DFT results

With r2SCAN, we obtain for GdBiV₅O₁₄(PO₄) (P1) an atomic volume of 15.1 Å^3/atom.

Calculations on AlSi₁₂C₁₂NH (P3̄m1) with r2SCAN+rVV10 yield an atomic volume of 10.3 Å^3/atom.

With r2SCAN, we obtain for NiPt₂ (P6₃/mmc) an atomic volume of 14.2 Å^3/atom.

Calculations on CaMo₂O₄ (Fd3̄m) with r2SCAN+U yield an atomic volume of 13.7 Å^3/atom.

Calculations on Li₃AlVS₄ (P2₁/m) with r2SCAN+rVV10 yield an atomic volume of 17.1 Å^3/atom.

With r2SCAN, we obtain for Pr₂SnS₅ (Pbam) an atomic volume of 22.4 Å^3/atom. Experimentally, it has a volume of 21.63 Å³/atom (293 K, diffraction).

Calculations on Mg₂InNbN₄ (I4̄2m) with r2SCAN+rVV10 yield an atomic volume of 13.6 Å^3/atom.

Calculations on MgAl2GeP4 (I-42m) with r2SCAN yield an atomic volume of 21.2 Å^3/atom.

With r2SCAN+U, we obtain for Ba16SrCu8Te7O48 (P4/mmm) an atomic volume of 13.9 Å^3/atom.

Calculations on NaAlSnP2 (R3m) with r2SCAN+rVV10 yield an atomic volume of 23.6 Å^3/atom.

Calculations on Li₂Mg₆NiCu₆Sn₇ (R3) with r2SCAN yield an atomic volume of 18.7 Å^3/atom.

With r2SCAN, we obtain for LiBaTeF (P4/nmm) an atomic volume of 24.8 Å^3/atom.

Calculations on BiBeO(PO₄) (P3₁) with r2SCAN yield an atomic volume of 11.6 Å^3/atom.

Calculations on Ru₄Ga₃Ge₄ (P4̄c2) with r2SCAN yield an atomic volume of 14.8 Å^3/atom.

With r2SCAN, we obtain for Ta2WSn (P4/nmm) an atomic volume of 18.7 Å^3/atom.

Calculations on Zr₃Ni₃As₄ (I4̄3d) with r2SCAN+rVV10 yield an atomic volume of 15.9 Å^3/atom.